In experiments on GeO2 (P42/mnm) at ambient pressure, the electronic permittivity is 4.1 (in the basal plane). In experiments on GeO2 (hexagonal, P3121) at ambient pressure, the size of the birefringence is 0.04. In experiments on GeO2 (tetragonal, rutile, P42/mnm) at ambient pressure, the refractive index is 2.05. PBEsol predicts that argutite (germanium(IV) oxide) (under 9 GPa) has a lowest q = 0 optical phonon frequency ν_opt (minus sign if imaginary) of 134.0 cm-1, a direction-averaged optical dielectric constant of 4.233, a directionally averaged long-wavelength refractive index of 2.057 and a Δn (n_e − n_o) of 0.075.
EAM (force field) predicts that tetragonal FePt2Pd [#123] (remark: not the ground state) has a lowest q = 0 optical phonon frequency ν_opt (minus sign if imaginary) of 110.8 cm-1.
PBE gives GeSiO4 [Cmmm] (on the lattice of HfSiO4) a lowest q = 0 optical phonon frequency ν_opt (minus sign if imaginary) of 58.56 cm-1.
LDA gives monoclinic GeSi5 [#10] (under 3 GPa) a lowest q = 0 optical phonon frequency ν_opt (minus sign if imaginary) of 77.54 cm-1.
PET-MAD-S 1.6 (machine-learned potential) gives tetragonal ZrSnS4 [#115] a lowest q = 0 optical phonon frequency ν_opt (minus sign if imaginary) of 68.49 cm-1.
PET-MAD-S 1.6 (machine-learned potential) gives trigonal GaBP2 [#156] ([0001] axis strained by +2%, remaining dimensions unchanged) a lowest q = 0 optical phonon frequency ν_opt (minus sign if imaginary) of 139.5 cm-1.
PET-OMAD-S (machine-learned potential) gives orthorhombic VHf7Si8 [#47] a lowest q = 0 optical phonon frequency ν_opt (minus sign if imaginary) of -62.44 cm-1.
PET-OMat-S+D3(BJ) (machine-learned potential) predicts that trigonal YSc2N3 [#164] (uniaxial [0001] strain of +2%) has a lowest q = 0 optical phonon frequency ν_opt (minus sign if imaginary) of 144.3 cm-1.